c-silicon
functional: PET-OMat-S (machine-learned potential)
compression modulus: 87 GPa
observed: bulk modulus = 97.6 GPa (diamond cubic, single crystal, 300 K, picosecond acoustics phonon imaging in DAC)